First-principles data

PBEsol predicts that D03 Fe₃Al has an atomic volume of 11 Å³/atom.

PET-OMat-S (machine-learned potential) gives CoNiGeSi (space group No. 4) (ε_biax = +2% in the (001) plane) an energy difference ΔE with respect to the unstrained lattice of 6.518 meV/atom and an avg. in-plane stress (+ = tension) of 4.262 GPa.

PET-OMat-S (machine-learned potential) predicts that Cd₆S₃Se₂Te (space group No. 8) (remark: without LO-TO splitting) has a highest optical phonon frequency at Γ of 252 cm^-1.

PBE predicts that Ni₂Ag₃Cu₂Ga (space group No. 47) (ε_biax = -1% in the (001) plane) (remark: doubtful) has an avg. in-plane stress (+ = tension) of -0.858 GPa.

PBEsol gives Hg₂Zn₄Se₃Te₃ (space group No. 156) (shear strain of +4.5% between the [112̄0] and [0001] directions) an energy difference ΔE with respect to the unstrained lattice of 2.872 meV/atom and a shear stress τ of 0.755 GPa.

r2SCAN gives LiB (space group No. 194) an atomic volume of 11 Å³/atom.

GFN1-xTB (tight binding) predicts that a two-dimensional (2D) nanosheet of ordered W₀.₅Mo₀.₅S₂ has a calculated energy gap of 1.7 eV.

HSE06 predicts that a two-dimensional (2D) nanosheet of ScSbSeTe₂ has a calculated energy gap of 1.5 eV.

PBE gives Ga₂AlAs₃ (space group No. 156) an atomic volume of 24 Å³/atom.

revPBE gives wurtzite InP (+4.5% uniaxial deformation along [0001], cell otherwise fixed) (remark: without LO-TO splitting) a highest optical phonon frequency at Γ of 281 cm^-1. In the lab, InP (F-43m) shows a highest zone-centre phonon of 304 cm⁻¹ (at room temperature, by Raman scattering, on a single crystal).

PBE+D3(BJ) gives Janus SnSSe an atomic volume of 24 Å³/atom.

LDA gives ordered HgSe₀.₈Te₀.₂ (space group No. 119) (uniaxial strain ∥ [001]: +1%) an atomic volume of 29 Å³/atom.

PBE gives cubic Sc₂O₃ a unit cell dimension a of 9.894 Å, a density of 3.783 g/cm^3, a ⟨dNN⟩ of 2.100 Å, a shortest bond length from Sc to its first coordination sphere of 2.097 Å and a longest Sc bond length in the first coordination shell of 2.171 Å. Experimentally, Sc2O3 (Ia-3) has a = 9.845 Å (cubic) and a density of 3.86 g/cm³ (cubic, 293 K).

GW (G₀W₀@PBE) gives WSTe (space group No. 164) (ε_biax = -0.75% in the (0001) plane) a calculated lowest direct bandgap of 1.886 eV.

PBE gives BaSrF4 (space group P4/mmm) (+2% biaxial strain in the (100) plane) a lowest Γ-point phonon frequency excluding acoustic modes (imaginary reported as negative) of 92.60 cm^-1, an ε∞ (isotropic average) of 2.264 and a directionally averaged long-wavelength refractive index of 1.505.

PBEsol gives InTaSe₄ (space group No. 65) a lowest Γ-point phonon frequency excluding acoustic modes (imaginary reported as negative) of -45.60 cm^-1.

LDA gives TlCuO (space group No. 63) (fixed CsCuO cell) a calculated lowest direct bandgap of 0.784 eV.

MACE-MPA-0 (machine-learned potential) gives AuBr (space group No. 186) (remark: doubtful: it includes the strain energy of another functional's geometry) a ΔHf of 0.0 eV atom⁻¹. In the lab, AuBr (phase not stated) shows a formation enthalpy of -14.2 kJ/mol (298 K).

r2SCAN gives Ni₂Cu₃ (space group No. 12) (ε_biax = -3% in the (001) plane) an energy difference ΔE with respect to the unstrained lattice of 18.07 meV/atom and an avg. in-plane stress (+ = tension) of -8.861 GPa.

PBE predicts that a two-dimensional (2D) nanosheet of HfSnTe₄ has an E_vac − EF of 5.2 eV.

PET-OMat-S (machine-learned potential) predicts that TiWCo₄ (space group No. 216) has a ΔHf of -0.1 eV atom⁻¹.

PBE predicts that TiSe₂O₆ (space group No. 14) has a shortest bond length from Ti to its first coordination sphere of 1.943 Å and a longest Ti bond length in the first coordination shell of 1.984 Å.

r2SCAN+rVV10 gives RuIr₃Ni₂Si₃ (space group No. 156) (uniaxial strain ∥ [0001]: -2%) an electronic density of states near the Fermi level (within about 0.2 eV) of 0.653 states/eV per atom.

PET-OMat-S (machine-learned potential) gives VNiSi₄ (space group No. 166) a shear modulus (VRH average) of 59.47 GPa, an isotropic Young's modulus in the Voigt–Reuss–Hill (VRH) scheme of 155.1 GPa, an elastic modulus C11 of 190.1 GPa, an elastic modulus C12 of 115.6 GPa, an elastic modulus C13 of 83.87 GPa and an elastic modulus C33 of 242.8 GPa.

PBE predicts that Fe2Ni3 (space group P-3m1) (-4.5% biaxial strain in the (0001) plane) has an atomic volume of 10 Å³/atom.

PET-OMAD-S (machine-learned potential) predicts that L10 NiCu (space group No. 123) ((100) plane strained biaxially by +4.5%, remaining dimensions unchanged) (remark: without LO-TO splitting) has a highest optical phonon frequency at Γ of 233 cm^-1.

PBE+D3(BJ) gives NaGa₄ (space group No. 139) (ε_biax = -2.4% in the (001) plane) an atomic volume of 19 Å³/atom. As measured, unstrained NaGa4 (I4/mmm) has a volume of 20.17 Å³/atom (diffraction).

PBEsol gives B₇N₆P (space group No. 119) a ΔHf of -1.0 eV atom⁻¹.

r2SCAN gives a two-dimensional (2D) nanosheet of WPI (both in-plane lattice constants changed by -3%) an electronic density of states near the Fermi level (within about 0.2 eV) of 0.641 states/eV per atom, an energy difference ΔE with respect to the unstrained lattice of 23.34 meV/atom and a mean in-plane stress (σxx + σyy)/2 (negative in compression) of -3.723 N/m.

PBE+U predicts that Ba2Pr2Co4O11 (space group I4/mmm) has an atomic volume of 13 Å³/atom.

HSE03 predicts that a two-dimensional (2D) nanosheet of PtSSe has a calculated energy gap of 2.1 eV.

PBE+D3(BJ) predicts that MoReS₃Se (space group No. 187) (ε_biax = +3% in the (0001) plane) has an atomic volume of 18 Å³/atom.